Computed values

We ran DFT (PBE) on SnYbSr (Pnma, #62) and found that its density is 6.03 g/cm³, its energy above competing phases is -16 meV/atom, its cohesive energy is 2.79 eV/atom and its states at Fermi level is 0.30 per eV per atom.
We ran DFT (PBE) on AgO2 (Pa-3, #205) and found that its volume is 13.0 Å³ per atom.
We ran DFT (PBE) on AlZnGd6 (P4/mmm, #123) and found that its energy of formation is -0.17 eV per atom.
We ran r2SCAN meta-GGA on AlNiCoZr (F-43m, #216) and found that its volume is 14.2 Å³ per atom.
Experiment gives Na3As (P63/mmc) a density of 2.328 g/cm³ (hexagonal). When Na3As (P63/mmc, #194) is calculated with HSEsol, the calculated least direct gap is 0.74 eV, the density is 2.45 g/cm³ and the energy above competing phases is -230 meV/atom.
When Ta2ZnBa3O9 (P63/mmc, #194) is calculated with r2SCANh, the net moment is 0.00 μB per atom.
When Cs2FeAuBr6 (I4/mmm) is calculated with r2SCAN+rVV10, the largest atomic moment is 3.77 μB, the magnetisation is 0.00 T and the lead of parallel spins over the best other order is -137 meV per magnetic atom.
We ran r2SCAN+U on Cs2BeVF6 (Pmc21) and found that its volume is 18.9 Å³ per atom.
When Ga9Ir2Np3 (C2/m, #12) is calculated with r2SCAN meta-GGA, the energy of formation is -0.58 eV per atom.
When MoBe2ZnN4 (P-42m, #111) is calculated with r2SCANh, the calculated least direct gap is 3.03 eV and the density is 4.99 g/cm³.
When RaUN3 (Pm-3m) is calculated with DFT (PBE), the net moment is 0.00 μB per atom.
We ran r2SCAN meta-GGA on RbNbF3 (Pm-3m) and found that its net moment is 0.00 μB per atom.
We ran DFT (PBE) on Pt3Lu (P63/mmc, #194) and found that its energy of formation is -0.99 eV per atom.
We ran r2SCAN meta-GGA on inverse spinel Fe2NiO4 (Imma, #74) and found that its calculated least direct gap is 0.93 eV.
When CoZnAs (P4/nmm) is calculated with r2SCAN meta-GGA, the density is 7.82 g/cm³, the energy above competing phases is 26 meV/atom, the cohesive energy is 3.17 eV/atom and the states at Fermi level is 0.36 per eV per atom.
When KTaN2 (Pbca) is measured, the band gap is 2.5 eV (powder, diffuse reflectance). When KTaN2 (Pna21) is calculated with HSE06 hybrid DFT, the calculated least direct gap is 3.66 eV.
We ran r2SCAN meta-GGA on Mn5Rb2O10 (C2/m, #12) and found that its volume is 11.7 Å³ per atom.
When Tl4CaTe3 (I4/mcm) is calculated with r2SCAN+rVV10, the shear modulus is 17 GPa and the Young's modulus is 44 GPa.
We ran r2SCAN+rVV10 on CsCaSb (P4/nmm) and found that its volume is 42.6 Å³ per atom.
When RbSi2BO6 (Cc, #9) is calculated with DFT (PBE), the energy of formation is -2.57 eV per atom.
When CaSO4 (I-4, #82) is calculated with HSE06 hybrid DFT, the net moment is 0.00 μB per atom.
When hexagonal perovskite NiRbCl3 is calculated with r2SCAN meta-GGA, the density is 3.34 g/cm³, the energy above competing phases is -33 meV/atom and the cohesive energy is 3.44 eV/atom.
We ran r2SCAN+U on CrAlO3 (R32, #155) and found that its calculated least direct gap is 3.61 eV.
We ran r2SCAN meta-GGA on Lu2O6 (P63/mmc, #194) and found that its density is 4.04 g/cm³, its energy above competing phases is 601 meV/atom and its cohesive energy is 5.03 eV/atom.
We ran r2SCAN+rVV10 on vacancy-ordered double perovskite PtCs2I6 and found that its energy to give off solid I is 0.38 eV per I atom and its mass that the first step gives off as I is 41.5 %.
When K2MnPdI6 (P21/c) is calculated with r2SCAN+rVV10, the largest atomic moment is 4.43 μB, the magnetisation is 0.00 T and the lead of parallel spins over the best other order is -12 meV per magnetic atom.
When Ni3CuNa4O8 (C2/m, #12) is calculated with r2SCAN+U, the energy of formation is -1.30 eV per atom.
We ran r2SCAN meta-GGA on Pd3CeSi2 (Imma, #74) and found that its energy of formation is -0.81 eV per atom.
When Yb2BaF6 (P-62m, #189) is calculated with PBE0, the volume is 15.1 Å³ per atom.
When AuLiF4 (P4/mcc, #124) is calculated with r2SCAN meta-GGA, the calculated least direct gap is 2.78 eV.
We ran r2SCAN meta-GGA on OsSiSe (P21/c, #14) and found that its density is 9.88 g/cm³, its energy above competing phases is 129 meV/atom and its cohesive energy is 5.36 eV/atom.
We ran DFT (PBE) on CsCl-type AgLa (Pm-3m, #221) and found that its energy of formation is -0.27 eV per atom.